Relaxed structures from a DFT study of Gd on Ga's site in GaSb (F-43m)

They can include metastable forms and reference structures, such as a clean host or a free molecule. Learned potentials proposed many of the starting structures, and made any amorphous part.

A periodic cell (Ga26GdSb27), relaxed in r2SCAN+rVV10:
54
Lattice="9.157 0 -9.157 0 9.157 -9.157 9.157 9.157 0" pbc="T T T"
Ga 12.077 12.083 -18.272
Ga 15.192 15.207 -18.082
Sb 10.376 10.438 -17.095
Sb 13.629 13.627 -16.763
Sb 16.822 16.829 -16.632
Ga 12.066 9.264 -15.406
Ga 9.204 12.088 -15.393
Ga 9.174 6.098 -15.179
Ga 6.109 9.182 -15.178
Ga 15.277 12.228 -15.234
Ga 12.225 15.269 -15.246
Sb 13.649 10.7 -13.821
Sb 10.709 13.631 -13.839
Sb 10.714 7.69 -13.728
Sb 7.667 10.733 -13.706
Sb 16.801 13.734 -13.693
Sb 13.754 16.786 -13.716
Ga 9.395 15.212 -12.274
Ga 9.2 3.121 -12.165
Ga 6.135 6.123 -12.177
Ga 12.254 6.18 -12.187
Ga 3.138 9.184 -12.204
Ga 9.179 9.18 -12.187
Ga 15.266 9.463 -12.206
Ga 12.237 12.228 -12.193
Sb 7.658 7.658 -10.656
Sb 10.711 10.71 -10.657
Sb 13.774 13.736 -10.668
Sb 10.748 4.641 -10.65
Sb 13.788 7.694 -10.632
Sb 4.613 10.734 -10.648
Sb 7.679 13.767 -10.636
Sb 10.839 16.836 -10.642
Sb 16.95 10.809 -10.514
Ga 6.143 3.123 -9.109
Ga 3.129 6.098 -9.135
Ga 9.186 6.13 -9.129
Ga 6.128 9.18 -9.134
Ga 12.248 9.217 -9.094
Ga 9.217 12.232 -9.096
Sb 7.666 4.641 -7.566
Sb 4.585 7.69 -7.599
Sb 10.711 7.666 -7.602
Sb 7.658 10.709 -7.601
Sb 13.79 10.731 -7.58
Sb 10.722 13.785 -7.587
Ga 3.088 3.089 -6.067
Ga 6.129 6.18 -6.061
Ga 9.22 9.217 -6.064
Sb 4.611 4.641 -4.548
Sb 7.683 7.694 -4.525
Sb 10.732 10.732 -4.52
Ga 6.13 3.105 -3.03
Gd 7.915 7.849 -1.239

A periodic cell (Ga26GdSb27, charge +2), relaxed in r2SCAN+rVV10 with forces of up to 0.19 eV/Å left:
54
Lattice="9.157 0 -9.157 0 9.157 -9.157 9.157 9.157 0" pbc="T T T"
Sb 10.508 10.391 -16.965
Sb 13.632 13.617 -16.795
Sb 16.218 16.706 -16.222
Ga 9.164 12.068 -15.379
Ga 12.191 9.216 -15.285
Ga 15.247 12.229 -15.245
Ga 9.057 6.168 -15.084
Sb 10.674 13.617 -13.84
Sb 10.69 7.691 -13.69
Sb 13.733 10.687 -13.738
Sb 13.73 16.666 -13.734
Sb 7.668 10.805 -13.59
Sb 16.794 13.617 -13.63
Ga 12.178 6.119 -12.179
Ga 15.274 9.216 -12.19
Ga 12.224 12.229 -12.225
Ga 6.168 6.063 -12.143
Ga 9.161 9.168 -12.145
Sb 11.255 16.699 -11.251
Sb 10.681 4.534 -10.682
Sb 7.664 7.618 -10.651
Sb 13.687 7.688 -10.688
Sb 10.67 10.763 -10.673
Sb 13.84 13.613 -10.677
Sb 4.733 10.811 -10.632
Sb 7.728 14.004 -10.587
Sb 16.952 10.396 -10.517
Ga 9.16 6.038 -9.154
Ga 3.232 6.164 -9.248
Ga 12.146 9.172 -9.16
Ga 2.934 12.071 -9.151
Ga 15.38 12.073 -9.16
Ga 9.159 12.291 -9.152
Gd 9.155 17.032 -9.164
Ga 15.09 6.16 -9.067
Ga 6.176 9.167 -9.145
Sb 10.649 7.624 -7.66
Sb 13.582 10.818 -7.672
Sb 10.581 14.018 -7.731
Sb 7.635 4.533 -7.632
Sb 4.631 7.688 -7.619
Sb 7.648 10.761 -7.635
Ga 2.98 3.316 -6.175
Ga 12.145 6.062 -6.171
Ga 9.158 9.171 -6.155
Ga 6.141 6.117 -6.13
Ga 5.865 0.428 -5.873
Sb 10.65 10.815 -4.723
Sb 4.58 4.68 -4.577
Sb 7.626 7.687 -4.617
Ga 3.288 0.433 -3.274
Ga 9.254 6.159 -3.224
Ga 6.175 3.301 -2.984
Ga 9.151 12.073 -2.935

A periodic cell (Ga26GdSb27, charge -2), relaxed in r2SCAN+rVV10 with forces of up to 0.20 eV/Å left:
54
Lattice="9.157 0 -9.157 0 9.157 -9.157 9.157 9.157 0" pbc="T T T"
Ga 15.167 15.106 -18.089
Sb 10.364 10.41 -17.121
Sb 13.569 13.589 -16.752
Sb 16.784 16.77 -16.696
Ga 12.064 9.217 -15.423
Ga 9.231 12.089 -15.355
Ga 9.141 6.071 -15.199
Ga 6.121 9.175 -15.217
Ga 15.239 12.19 -15.24
Sb 13.632 10.658 -13.811
Sb 10.684 13.708 -13.814
Sb 13.758 16.759 -13.769
Sb 10.689 7.66 -13.73
Sb 7.635 10.757 -13.699
Sb 16.787 13.684 -13.698
Ga 15.311 9.391 -12.285
Ga 9.185 3.056 -12.159
Ga 6.118 6.098 -12.204
Ga 12.268 6.178 -12.187
Ga 3.115 9.141 -12.248
Ga 9.152 9.18 -12.203
Ga 6.092 12.24 -12.159
Ga 12.211 12.236 -12.244
Ga 9.603 15.323 -12.079
Sb 10.734 4.624 -10.673
Sb 7.637 7.636 -10.673
Sb 4.591 10.687 -10.693
Sb 10.691 10.723 -10.679
Sb 13.716 13.757 -10.693
Sb 13.831 7.673 -10.632
Sb 7.573 13.72 -10.59
Sb 16.913 10.74 -10.503
Sb 10.944 17.373 -10.231
Ga 3.047 6.168 -9.191
Ga 2.909 12.038 -9.158
Ga 6.123 3.14 -9.15
Ga 9.172 6.11 -9.14
Ga 6.082 9.143 -9.145
Ga 12.257 9.216 -9.145
Ga 9.149 12.216 -9.113
Sb 7.666 4.617 -7.568
Sb 4.588 7.625 -7.589
Sb 10.71 7.671 -7.642
Sb 7.62 10.675 -7.618
Sb 13.78 10.738 -7.606
Sb 10.69 13.776 -7.637
Ga 3.078 3.122 -6.105
Ga 12.191 6.097 -6.113
Ga 6.153 6.176 -6.061
Ga 9.208 9.218 -6.096
Sb 4.617 4.631 -4.557
Sb 7.715 7.691 -4.572
Sb 10.747 10.732 -4.57
Gd 7.979 7.691 -1.377

A periodic cell (Ga26GdSb27, charge -2, atomic moments summing to 1 μB), relaxed in r2SCAN+rVV10 with forces of up to 0.22 eV/Å left:
54
Lattice="9.157 0 -9.157 0 9.157 -9.157 9.157 9.157 0" pbc="T T T"
Ga 15.133 15.158 -18.104
Sb 10.351 10.411 -17.144
Sb 13.604 13.587 -16.739
Sb 16.787 16.806 -16.716
Ga 12.077 9.269 -15.41
Ga 9.205 12.095 -15.402
Ga 9.134 6.101 -15.214
Ga 6.094 9.154 -15.22
Ga 15.261 12.184 -15.222
Ga 12.2 15.233 -15.235
Sb 13.677 10.66 -13.766
Sb 10.681 13.656 -13.795
Sb 10.699 7.67 -13.746
Sb 7.64 10.73 -13.728
Sb 16.795 13.709 -13.703
Sb 13.745 16.763 -13.73
Ga 9.188 3.073 -12.166
Ga 6.129 6.105 -12.189
Ga 12.238 6.169 -12.193
Ga 3.131 9.175 -12.214
Ga 9.165 9.178 -12.21
Ga 15.328 9.438 -12.159
Ga 12.232 12.223 -12.204
Ga 9.429 15.288 -12.211
Sb 10.734 4.619 -10.679
Sb 7.656 7.645 -10.666
Sb 4.623 10.721 -10.678
Sb 10.696 10.705 -10.664
Sb 13.752 13.744 -10.673
Sb 13.726 7.667 -10.608
Sb 7.616 13.726 -10.582
Sb 10.81 17.072 -10.492
Sb 17.086 10.782 -10.387
Ga 6.147 3.094 -9.155
Ga 3.083 6.151 -9.184
Ga 9.176 6.098 -9.141
Ga 6.119 9.167 -9.14
Ga 12.225 9.193 -9.108
Ga 2.918 12.063 -9.144
Ga 9.191 12.221 -9.104
Sb 7.639 4.625 -7.583
Sb 10.716 7.633 -7.619
Sb 4.588 7.67 -7.601
Sb 7.659 10.69 -7.605
Sb 13.765 10.731 -7.606
Sb 10.707 13.792 -7.617
Ga 3.087 3.113 -6.09
Ga 6.146 6.191 -6.07
Ga 9.243 9.201 -6.106
Sb 4.617 4.647 -4.556
Sb 7.712 7.731 -4.612
Sb 10.742 10.732 -4.557
Ga 6.131 3.107 -3.029
Gd 7.801 7.746 -1.427

A periodic cell (Ga26GdSb27, charge -4), relaxed in r2SCAN+rVV10:
54
Lattice="9.157 0 -9.157 0 9.157 -9.157 9.157 9.157 0" pbc="T T T"
Sb 10.661 10.806 -16.886
Sb 16.793 16.743 -16.771
Sb 13.807 13.676 -16.665
Ga 12.186 9.342 -15.334
Ga 9.23 12.275 -15.259
Ga 18.199 15.161 -15.24
Ga 12.247 15.257 -15.248
Ga 15.291 18.233 -15.218
Ga 15.304 12.162 -15.081
Sb 10.651 7.666 -13.882
Sb 7.642 10.729 -13.753
Sb 13.88 10.413 -13.666
Sb 10.762 13.732 -13.682
Sb 13.779 16.747 -13.662
Sb 17.036 13.527 -13.541
Ga 12.15 6.145 -12.285
Ga 9.16 9.126 -12.252
Ga 12.336 12.081 -12.313
Ga 15.326 15.092 -12.269
Ga 9.286 15.354 -12.234
Ga 12.216 18.29 -12.209
Sb 15.99 11.353 -11.43
Sb 10.63 4.551 -10.819
Sb 7.581 7.621 -10.734
Sb 13.697 7.595 -10.707
Sb 10.671 10.709 -10.737
Sb 4.55 10.773 -10.692
Sb 13.633 13.776 -10.676
Sb 7.636 13.876 -10.696
Sb 10.466 17.109 -10.622
Gd 17.522 9.87 -9.388
Ga 12.034 15.411 -9.346
Ga 9.14 6.065 -9.239
Ga 12.179 9.136 -9.209
Ga 6.082 9.193 -9.186
Ga 9.14 12.257 -9.203
Ga 12.22 3.237 -9.126
Ga 15.164 6.109 -9.066
Ga 15.147 12.237 -9.123
Sb 10.68 7.578 -7.68
Sb 4.48 7.683 -7.713
Sb 7.62 10.73 -7.651
Sb 10.675 13.817 -7.694
Sb 7.598 4.594 -7.64
Sb 13.715 10.62 -7.602
Ga 6.07 6.196 -6.165
Ga 9.192 9.167 -6.178
Ga 12.206 12.25 -6.175
Sb 10.746 10.678 -4.654
Sb 4.579 4.624 -4.629
Sb 7.68 7.64 -4.649
Ga 6.129 3.122 -3.049
Ga 0.486 2.115 -2.328
Ga 6.958 8.513 -2.244

A periodic cell (Ga26GdSb27, charge -3, atomic moments summing to 0.5 μB), relaxed in r2SCAN+rVV10 with forces of up to 0.17 eV/Å left:
54
Lattice="9.157 0 -9.157 0 9.157 -9.157 9.157 9.157 0" pbc="T T T"
Ga 15.126 15.119 -18.085
Sb 10.353 10.427 -17.109
Sb 13.585 13.562 -16.729
Sb 16.777 16.781 -16.725
Ga 12.088 9.261 -15.401
Ga 9.225 12.117 -15.353
Ga 12.2 15.233 -15.256
Ga 9.135 6.094 -15.21
Ga 6.116 9.174 -15.227
Sb 10.697 13.703 -13.783
Sb 13.76 16.761 -13.762
Sb 10.7 7.669 -13.732
Sb 13.702 10.632 -13.747
Sb 7.632 10.762 -13.703
Sb 16.806 13.684 -13.699
Ga 9.197 3.042 -12.157
Ga 6.123 6.09 -12.206
Ga 12.262 6.181 -12.178
Ga 3.101 9.14 -12.242
Ga 9.16 9.186 -12.204
Ga 15.399 9.391 -12.201
Ga 12.241 12.224 -12.232
Ga 9.589 15.335 -12.076
Sb 10.738 4.619 -10.681
Sb 7.645 7.635 -10.671
Sb 4.592 10.685 -10.697
Sb 10.697 10.724 -10.667
Sb 13.722 13.767 -10.677
Sb 13.786 7.666 -10.6
Sb 7.554 13.739 -10.576
Sb 17.072 10.774 -10.369
Sb 10.87 17.381 -10.263
Ga 6.137 3.119 -9.168
Ga 3.027 6.207 -9.218
Ga 2.911 12.042 -9.154
Ga 9.171 6.09 -9.138
Ga 6.087 9.145 -9.14
Ga 12.245 9.194 -9.131
Ga 9.147 12.233 -9.12
Sb 7.641 4.62 -7.567
Sb 4.58 7.642 -7.587
Sb 10.722 7.642 -7.641
Sb 7.642 10.672 -7.62
Sb 13.768 10.746 -7.613
Sb 10.691 13.799 -7.646
Ga 3.078 3.136 -6.11
Ga 6.155 6.199 -6.063
Ga 9.232 9.194 -6.119
Ga 6.101 12.164 -6.063
Sb 4.618 4.648 -4.557
Sb 7.764 7.69 -4.614
Sb 10.749 10.733 -4.586
Ga 6.093 3.096 -2.998
Gd 7.895 7.715 -1.434

A periodic cell (Ga26GdSb27, charge -1, atomic moments summing to 0.5 μB), relaxed in r2SCAN+rVV10:
54
Lattice="9.157 0 -9.157 0 9.157 -9.157 9.157 9.157 0" pbc="T T T"
Ga 12.061 12.074 -18.286
Ga 15.138 15.221 -18.1
Sb 10.35 10.428 -17.119
Sb 13.633 13.594 -16.77
Sb 16.822 16.84 -16.703
Ga 12.07 9.295 -15.399
Ga 9.184 12.079 -15.409
Ga 12.223 15.229 -15.254
Ga 9.144 6.12 -15.205
Ga 6.098 9.147 -15.212
Ga 15.277 12.203 -15.226
Sb 13.696 10.667 -13.774
Sb 10.709 13.593 -13.842
Sb 10.706 7.687 -13.746
Sb 7.643 10.715 -13.725
Sb 16.803 13.728 -13.702
Sb 13.741 16.768 -13.728
Ga 9.385 15.212 -12.327
Ga 9.184 3.095 -12.162
Ga 6.129 6.111 -12.184
Ga 12.233 6.181 -12.192
Ga 3.102 9.145 -12.209
Ga 9.171 9.175 -12.2
Ga 12.246 12.204 -12.193
Ga 15.328 9.459 -12.135
Sb 10.736 4.63 -10.675
Sb 7.653 7.649 -10.661
Sb 4.591 10.716 -10.67
Sb 10.7 10.699 -10.656
Sb 13.766 13.731 -10.666
Sb 13.713 7.692 -10.612
Sb 7.672 13.78 -10.647
Sb 10.764 16.839 -10.644
Sb 17.086 10.814 -10.384
Ga 3.105 6.121 -9.165
Ga 6.148 3.094 -9.132
Ga 9.179 6.109 -9.135
Ga 6.115 9.174 -9.142
Ga 12.225 9.203 -9.081
Ga 9.2 12.235 -9.112
Sb 7.637 4.631 -7.578
Sb 10.71 7.641 -7.603
Sb 4.568 7.69 -7.604
Sb 7.659 10.696 -7.611
Sb 13.773 10.733 -7.587
Sb 10.708 13.796 -7.603
Ga 3.079 3.103 -6.073
Ga 6.123 6.185 -6.077
Ga 9.232 9.199 -6.084
Sb 7.711 7.684 -4.588
Sb 4.608 4.65 -4.548
Sb 10.727 10.729 -4.535
Ga 6.128 3.099 -3.029
Gd 7.797 7.82 -1.357

A periodic cell (Ga26GdSb27, charge +1, atomic moments summing to 0.6 μB), relaxed in r2SCAN+rVV10 with forces of up to 0.16 eV/Å left:
54
Lattice="9.157 0 -9.157 0 9.157 -9.157 9.157 9.157 0" pbc="T T T"
Ga 12.106 12.117 -18.292
Sb 10.524 10.462 -16.954
Sb 13.63 13.659 -16.788
Sb 16.334 16.566 -16.296
Ga 9.186 12.115 -15.366
Ga 12.187 9.229 -15.289
Ga 15.254 12.25 -15.253
Ga 9.147 6.102 -15.108
Sb 10.682 13.663 -13.839
Sb 10.7 7.687 -13.701
Sb 13.723 10.717 -13.745
Sb 7.667 10.783 -13.662
Sb 13.729 16.825 -13.74
Sb 16.782 13.673 -13.639
Ga 6.113 6.135 -12.194
Ga 12.193 6.125 -12.18
Ga 9.153 9.18 -12.178
Ga 15.265 9.236 -12.201
Ga 12.214 12.25 -12.215
Ga 9.136 2.993 -12.127
Sb 11.194 16.551 -11.138
Sb 10.677 4.569 -10.673
Sb 7.643 7.645 -10.669
Sb 13.719 7.682 -10.684
Sb 10.683 10.734 -10.681
Sb 13.831 13.668 -10.685
Sb 16.896 10.542 -10.571
Sb 4.658 10.784 -10.644
Sb 7.692 13.877 -10.621
Gd 9.065 17.31 -9.264
Ga 6.187 2.992 -9.17
Ga 3.209 6.094 -9.151
Ga 9.157 6.094 -9.156
Ga 6.139 9.18 -9.155
Ga 12.184 9.181 -9.152
Ga 15.133 6.1 -9.118
Ga 9.167 12.243 -9.145
Sb 13.662 10.786 -7.664
Sb 10.634 13.88 -7.672
Sb 7.644 4.569 -7.632
Sb 10.667 7.649 -7.646
Sb 4.62 7.684 -7.607
Sb 7.634 10.735 -7.625
Ga 3.022 3.201 -6.131
Ga 6.142 6.124 -6.111
Ga 12.192 6.129 -6.123
Ga 9.164 9.18 -6.126
Ga 5.979 0.276 -5.978
Sb 4.58 4.659 -4.576
Sb 7.634 7.684 -4.586
Sb 10.648 10.785 -4.647
Ga 3.179 0.278 -3.173
Ga 9.2 6.102 -3.176
Ga 6.139 3.206 -3.02

A periodic cell (Ga26GdSb27, charge +1, atomic moments summing to 0.6 μB), relaxed in r2SCAN+rVV10 with forces of up to 0.19 eV/Å left:
54
Lattice="9.157 0 -9.157 0 9.157 -9.157 9.157 9.157 0" pbc="T T T"
Sb 10.587 10.627 -16.873
Sb 13.654 13.673 -16.824
Sb 16.169 16.416 -16.236
Ga 12.215 9.267 -15.277
Ga 15.27 12.268 -15.271
Ga 9.137 6.074 -15.132
Sb 10.722 13.724 -13.827
Sb 13.765 16.822 -13.754
Sb 10.679 7.706 -13.746
Sb 13.772 10.73 -13.732
Sb 7.679 10.803 -13.68
Sb 16.816 13.631 -13.611
Ga 6.144 6.13 -12.203
Ga 12.182 6.135 -12.228
Ga 9.156 9.199 -12.19
Ga 15.313 9.245 -12.178
Ga 12.232 12.265 -12.233
Ga 18.31 12.073 -12.074
Sb 10.983 16.71 -11.067
Sb 10.668 4.592 -10.703
Sb 7.648 7.664 -10.679
Sb 13.7 7.696 -10.726
Sb 4.632 10.776 -10.686
Sb 10.694 10.753 -10.704
Sb 13.837 13.689 -10.699
Sb 7.689 13.867 -10.691
Sb 16.959 10.436 -10.464
Ga 3.167 6.154 -9.254
Ga 6.212 2.985 -9.19
Ga 12.138 3.018 -9.181
Ga 9.161 6.114 -9.165
Ga 15.129 6.089 -9.224
Ga 6.131 9.21 -9.177
Ga 12.184 9.19 -9.173
Ga 9.154 12.261 -9.185
Gd 9.231 17.323 -8.797
Sb 4.584 7.711 -7.655
Sb 10.676 7.662 -7.657
Sb 7.64 10.75 -7.651
Sb 13.662 10.795 -7.686
Sb 10.645 13.89 -7.725
Sb 7.627 4.601 -7.648
Ga 9.183 3.067 -6.164
Ga 12.223 6.15 -6.152
Ga 3.022 3.215 -6.149
Ga 6.109 6.164 -6.149
Ga 9.166 9.199 -6.145
Ga 6.01 0.297 -6.011
Sb 10.671 10.778 -4.655
Sb 4.583 4.668 -4.604
Sb 7.621 7.699 -4.625
Ga 3.18 0.222 -3.197
Ga 9.189 6.129 -3.21
Ga 6.123 3.191 -3.045

A periodic cell (Ga63GdSb64), relaxed in r2SCAN+rVV10:
128
Lattice="-12.2093 0 12.2093 0 12.2093 12.2093 -12.2093 12.2093 0" pbc="T T T"
Ga -6.096 6.095 0.002
Ga -6.097 3.063 3.063
Ga -9.15 6.115 3.06
Ga -12.217 9.124 3.11
Ga -15.299 12.208 3.119
Sb -4.57 4.597 4.587
Sb -7.628 7.653 4.583
Sb -10.674 10.709 4.556
Sb -13.726 13.757 4.569
Ga -0.031 6.039 6.038
Ga -6.164 12.189 6.045
Ga -9.148 3.062 6.114
Ga -3.053 3.05 6.105
Ga -12.209 6.093 6.115
Ga -6.108 6.115 6.101
Ga -15.264 9.149 6.115
Ga -9.175 9.171 6.097
Ga -3.053 9.174 6.121
Ga -12.221 12.201 6.089
Ga -9.175 15.248 6.074
Sb -7.623 4.597 7.639
Sb -10.689 7.635 7.63
Sb -4.577 7.643 7.632
Sb -13.737 10.686 7.631
Sb -7.637 10.686 7.633
Sb -16.793 13.732 7.626
Sb -10.693 13.731 7.622
Sb -13.74 16.789 7.638
Ga -12.201 3.103 9.148
Ga -21.3 12.208 9.122
Ga -6.104 3.052 9.156
Ga -15.26 6.105 9.159
Ga -9.154 6.122 9.161
Ga -3.057 6.117 9.152
Ga -18.305 9.149 9.157
Ga -12.215 9.157 9.156
Ga -6.089 9.174 9.155
Ga -15.265 12.207 9.154
Ga -9.163 12.215 9.156
Ga -12.208 15.255 9.156
Ga -6.125 15.278 9.163
Ga -9.139 18.289 9.165
Sb -10.657 4.584 10.697
Sb -13.734 7.632 10.685
Sb -7.623 7.655 10.682
Sb -16.788 10.687 10.682
Sb -10.684 10.686 10.682
Sb -4.561 10.71 10.703
Sb -13.736 13.735 10.683
Sb -7.633 13.736 10.688
Sb -19.848 13.757 10.693
Sb -16.781 16.79 10.679
Sb -10.686 16.785 10.687
Sb -13.723 19.851 10.697
Gd -1.27 10.899 10.944
Ga -15.274 3.104 12.22
Ga -6.175 6.036 12.181
Ga -12.214 6.095 12.205
Ga -21.313 9.125 12.203
Ga -15.263 9.157 12.204
Ga -9.161 9.163 12.214
Ga -18.33 12.202 12.199
Ga -12.209 12.209 12.21
Ga -6.098 12.24 12.242
Ga -15.264 15.255 12.211
Ga -9.151 15.266 12.221
Ga -12.184 18.317 12.236
Ga -21.49 15.14 12.273
Ga -15.356 21.29 12.41
Sb -23.167 13.49 13.463
Sb -16.789 7.636 13.732
Sb -10.689 7.633 13.73
Sb -19.862 10.709 13.745
Sb -13.737 10.687 13.734
Sb -7.632 10.691 13.737
Sb -16.797 13.731 13.727
Sb -10.682 13.737 13.737
Sb -19.905 16.728 13.705
Sb -13.732 16.784 13.734
Sb -7.626 16.795 13.745
Sb -10.674 19.861 13.746
Sb -13.722 4.585 13.763
Sb -4.557 13.752 13.755
Sb -16.893 19.731 13.781
Sb -13.732 22.91 13.868
Ga -21.496 12.304 15.132
Ga -24.354 15.143 15.14
Ga -9.177 6.072 15.243
Ga -18.322 9.172 15.245
Ga -18.345 15.247 15.245
Ga -15.258 6.122 15.265
Ga -12.205 9.163 15.258
Ga -6.133 9.153 15.277
Ga -15.263 12.215 15.256
Ga -9.149 12.221 15.27
Ga -12.198 15.266 15.269
Ga -15.254 18.288 15.281
Sb -19.897 13.713 16.731
Sb -22.925 16.731 16.727
Sb -13.737 7.655 16.795
Sb -16.785 10.686 16.783
Sb -10.682 10.691 16.787
Sb -13.731 13.736 16.786
Sb -7.623 13.746 16.796
Sb -16.811 16.773 16.774
Sb -10.673 16.795 16.793
Sb -19.858 19.813 16.771
Sb -13.744 19.815 16.816
Sb -16.811 22.874 16.808
Ga -9.144 9.153 18.287
Ga -12.177 12.24 18.322
Ga -6.108 12.203 18.313
Ga -15.257 15.278 18.294
Ga -18.317 18.309 18.312
Sb -22.849 19.734 19.739
Sb -16.878 13.775 19.751
Sb -19.856 16.773 19.818
Sb -13.742 16.793 19.835
Sb -16.788 19.832 19.841
Sb -19.822 22.873 19.819
Sb -13.715 10.71 19.859
Sb -10.665 13.752 19.864
Ga -15.308 12.445 21.32
Ga -24.217 21.293 21.279
Sb -16.794 16.793 22.888
Sb -19.815 19.815 22.886
Sb -22.764 22.916 22.903
Sb -13.653 13.843 22.979

A periodic cell (Ga63GdSb64, charge -1, atomic moments summing to 0.5 μB), relaxed in r2SCAN+rVV10:
128
Lattice="-12.2093 0 12.2093 0 12.2093 12.2093 -12.2093 12.2093 0" pbc="T T T"
Ga -9.166 6.127 3.045
Ga -6.1 3.062 3.058
Sb -10.684 10.709 4.544
Sb -4.58 4.601 4.585
Sb -7.637 7.657 4.575
Sb -13.744 13.747 4.553
Ga -0.023 6.026 6.033
Ga -3.058 3.046 6.095
Ga -9.152 3.062 6.111
Ga -6.107 6.13 6.102
Ga -9.185 9.178 6.09
Ga -12.228 12.202 6.075
Ga -6.136 12.189 6.074
Ga -9.166 15.236 6.073
Sb -7.623 4.601 7.63
Sb -10.69 7.635 7.626
Sb -4.573 7.654 7.636
Sb -13.74 10.685 7.626
Sb -7.64 10.679 7.632
Sb -16.798 13.73 7.621
Sb -10.695 13.723 7.617
Sb -13.745 16.784 7.632
Ga -15.269 12.206 9.15
Ga -12.209 15.253 9.149
Ga -6.115 3.046 9.152
Ga -12.211 3.088 9.171
Ga -9.155 6.12 9.159
Ga -3.05 6.122 9.158
Ga -12.218 9.155 9.152
Ga -6.104 9.166 9.167
Ga -9.163 12.211 9.156
Ga -6.111 15.264 9.163
Ga -9.133 18.281 9.161
Sb -10.655 4.591 10.682
Sb -13.735 7.63 10.684
Sb -7.628 7.638 10.681
Sb -16.792 10.685 10.679
Sb -10.686 10.682 10.682
Sb -4.636 10.701 10.727
Sb -19.863 13.745 10.677
Sb -13.737 13.734 10.681
Sb -7.636 13.736 10.689
Sb -16.786 16.784 10.672
Sb -10.69 16.784 10.684
Sb -13.723 19.861 10.694
Gd -1.396 10.854 10.816
Ga -15.25 3.085 12.206
Ga -6.177 6.025 12.185
Ga -12.216 6.083 12.203
Ga -15.266 9.155 12.202
Ga -9.161 9.152 12.213
Ga -18.34 12.203 12.193
Ga -12.21 12.208 12.209
Ga -15.268 15.254 12.209
Ga -9.158 15.267 12.217
Ga -12.194 18.323 12.224
Ga -6.116 12.238 12.259
Ga -21.498 15.141 12.256
Ga -15.397 21.307 12.404
Sb -23.188 13.499 13.44
Sb -16.794 7.636 13.73
Sb -10.689 7.621 13.729
Sb -19.873 10.708 13.735
Sb -13.736 10.681 13.733
Sb -7.639 10.685 13.741
Sb -16.798 13.725 13.725
Sb -10.682 13.735 13.738
Sb -4.559 13.756 13.749
Sb -19.905 16.709 13.703
Sb -13.734 16.784 13.729
Sb -7.632 16.799 13.741
Sb -10.687 19.875 13.732
Sb -13.739 4.59 13.763
Sb -16.892 19.721 13.782
Sb -13.713 22.935 13.789
Ga -21.502 12.316 15.124
Ga -24.371 15.143 15.13
Ga -18.33 9.178 15.237
Ga -21.388 18.261 15.239
Ga -15.26 6.121 15.265
Ga -6.137 9.141 15.274
Ga -12.205 9.152 15.258
Ga -15.261 12.211 15.257
Ga -9.151 12.208 15.269
Ga -18.344 15.236 15.253
Ga -12.202 15.267 15.263
Ga -15.258 18.282 15.284
Ga -12.245 21.36 15.286
Ga -15.292 24.386 15.29
Sb -19.885 13.695 16.743
Sb -22.925 16.711 16.723
Sb -13.737 7.639 16.791
Sb -16.786 10.679 16.78
Sb -10.678 10.686 16.78
Sb -13.729 13.735 16.785
Sb -7.627 13.745 16.793
Sb -16.804 16.758 16.78
Sb -10.678 16.798 16.789
Sb -19.861 19.797 16.766
Sb -13.745 19.824 16.805
Sb -16.814 22.872 16.798
Ga -9.143 9.142 18.28
Ga -15.25 9.169 18.318
Ga -12.16 12.237 18.306
Ga -6.112 12.197 18.307
Ga -15.256 15.264 18.309
Ga -18.319 18.295 18.309
Ga -12.216 18.305 18.322
Ga -15.272 21.355 18.32
Sb -22.843 19.721 19.736
Sb -13.687 10.698 19.793
Sb -16.832 13.752 19.798
Sb -19.847 16.758 19.823
Sb -13.738 16.785 19.841
Sb -16.793 19.823 19.836
Sb -19.829 22.872 19.815
Sb -10.669 13.755 19.863
Ga -24.22 21.301 21.235
Ga -21.337 24.385 21.339
Ga -15.242 12.457 21.394
Ga -15.262 18.31 21.367
Ga -18.309 21.355 21.358
Sb -16.788 16.786 22.89
Sb -19.823 19.823 22.884
Sb -22.842 22.934 22.916
Sb -13.495 13.847 23.132
Ga -18.307 18.306 24.413
Ga -21.343 21.36 24.383
